DFT results

HSEsol run on HgBeTe2 [I-42d, #122] finished: calculated least direct gap = 1.94 eV, calculated band gap with spin-orbit coupling = 1.62 eV, density = 7.12 g/cm³, energy above competing phases = 18 meV/atom
DFT (r2SCAN) run on CeCu2Si(131) surface [Cmcm, #63] (remark: on (131), next to Ce and Cu) finished: energy of H2's fragments side by side in r2SCAN = -1.07 eV
DFT (r2SCAN) run on SrTa2Ir2(001) surface [I4/mmm, #139] finished: surface energy = 1.3 J/m²
DFT (r2SCAN) run on In5Si [Cmmm, #65] finished: energy of formation = 0.2 eV per atom
r2SCAN+rVV10 run on Zr3As(310) surface [P42/n, #86] finished: work function = 3.4 eV
r2SCAN+rVV10 run on A15 Nb3Rh(211) surface finished: work function = 4.0 eV
r2SCAN+U run on FeTi2O5 [Cmcm, #63] finished: volume = 12 Å³ per atom [observed: volume = 11.62 Å³/atom (diffraction)]
HSEsol run on Tl24Hg7SnBr40 [I-4m2, #119] finished: net moment = 0.0 μB per atom
r2SCAN+rVV10 run on Ra4GeSiS8 [Pmc21] finished: net moment = 0.0 μB per atom
r2SCAN+rVV10 run on La3BiO [Pm-3m, #221] finished: energy of formation = -1.7 eV per atom
r2SCAN+rVV10 run on SrIn2Se2S2 [Fddd] finished: volume = 27 Å³ per atom
DFT (r2SCAN) run on Th4Si3S [I4/mmm, #139] finished: shear modulus = 53 GPa, Young's modulus = 134 GPa
hybrid DFT (HSE06) run on AgZnGaTe3 [Cc, #9] finished: calculated band gap = 1.1 eV
DFT (r2SCAN) run on TaNbO4 [C2/m], (010) surface finished: surface energy = 1.1 J/m²
the study of adsorption in HSE06 (starting from r2SCAN's structures) run on Na2NiP2(110) surface [Cmcm, #63] (remark: at this coverage) finished: adsorption energy of H by HSE06 = 0.77 eV, adsorption energy of H less that of CO by HSE06 = 0.96 eV
hybrid DFT (HSE06) run on MgIrO4 [P2/c, #13] finished: net moment = 0.0 μB per atom
DFT (r2SCAN) run on La3Rh2(21-31) surface [R-3, #148] finished: surface energy = 0.8 J/m²
r2SCAN+rVV10 run on La4Bi3Te [I4/mmm, #139] finished: net moment = 0.0 μB per atom
r2SCANh run on Bi2NiO6 [P42/mnm, #136] finished: volume = 12 Å³ per atom
DFT (r2SCAN) run on Ir2Cu [P-3m1, #164] finished: bulk modulus = 291 GPa
r2SCANh run on Ag16Cd8Si7CS32 [Cm] finished: net moment = 0.0 μB per atom
DFT (r2SCAN) run on Ti4CoN2 [Cmcm], (130) surface (remark: on (130), next to Co and Ti) finished: barrier to splitting adsorbed H2 in r2SCAN = 0.03 eV, energy of H2's fragments side by side in r2SCAN = -2.28 eV, transition-state energy for splitting H2 in r2SCAN = -0.35 eV
DFT (r2SCAN) run on Ca16TiGe15N32 [I-4], (301) surface (remark: may be polar) finished: surface energy = 1.7 J/m²
DFT (r2SCAN) run on TlIn3S5 [C2/m], (20-1) surface finished: surface energy = 0.3 J/m²
DFT (r2SCAN) run on Zr3SnN2 [P63/mmc, #194] finished: volume = 15 Å³ per atom
DFT (PBEsol) run on Sr3AgSn3(20-1) surface [C2/m, #12] finished: work function = 2.7 eV
r2SCAN+D4 run on AlGeSe [R-3m, #166] finished: shear modulus = 22 GPa, Young's modulus = 54 GPa
hybrid DFT (HSE06) run on CdZn2S3 [Cc, #9] finished: calculated band gap = 2.8 eV
DFT (r2SCAN) run on Zr3ZnGa3 [C2/m], (113) surface finished: surface energy = 1.7 J/m²
DFT (r2SCAN) run on CaCu5-type SrPt5(11-20) surface finished: work function = 4.4 eV
DFT (r2SCAN) run on Sr3CaRu2O9 [P21/c], (101) surface finished: ionization potential = 3.4 eV
DFT (r2SCAN) run on Sc2Pd3Ga [P-3m1], (10-10) surface finished: work function = 3.9 eV